* ScGeTe₄ (Cmc2₁): rev-vdW-DF2 E_form -0.51 eV per atom
* Ba₄AsTe₂I (I4/mmm): mBEEF cell volume per atom 43.8 A^3/atom
* Cd2Sn2Sb3P (C2): hybrid DFT (HSE06) calculated minimum direct band gap 0.343 eV, hole conductivity effective mass (directional harmonic mean) 0.060 m0
* L12 Ru₃Nb, uniaxial ε_[110] = +2.4%, ε_⊥ = 0: PBEsol+DMFT calculated energy gap 0.00 eV; vs lab value: unstrained Ru3Nb (phase not stated): band gap = 0 eV (a metal, no gap)
* Al₃CuNiPdZr₃ (P-6): MACE-MPA-0 (machine-learned potential) lowest ω_opt(Γ) (< 0 if imaginary) 111.0 1/cm
* InAg₂Ce (P4₂/mmc): DFT (PBEsol) cell volume per atom 22.0 A^3/atom; vs lab value: InAg2Ce (Fm-3m): volume = 22.45 Å³/atom (diffraction)
* CsPH (C2/m), fixed CsAsH cell: DFT (PBEsol) bulk modulus B 8 GPa
* CeSi2 (I41/amd): DFT (PBEsol) average DOS within approximately ±0.2 eV of the Fermi level 1.594 states/eV per atom
* Ni₅B₂ (Cmmm), ferromagnetically ordered: hybrid DFT (HSE06) (remark: doubtful) E_form -0.12 eV per atom
* MoNb₃C₂N₂ (P3m1): PET-OMat-S (machine-learned potential) single-crystal elastic constant C44 136.3 GPa, ν_VRH 0.288, v_L (polycrystal) 7.870 km/s, S-wave velocity of the polycrystalline material 4.296 km/s, Debye temperature derived from elastic moduli 643.9 K
* Co2Ag2CuRh (C2/m): hybrid DFT (HSE06) calculated energy gap 0.00 eV
* GdKSSe (R3m): LC-ωPBE magnetization M 1.75 μB per atom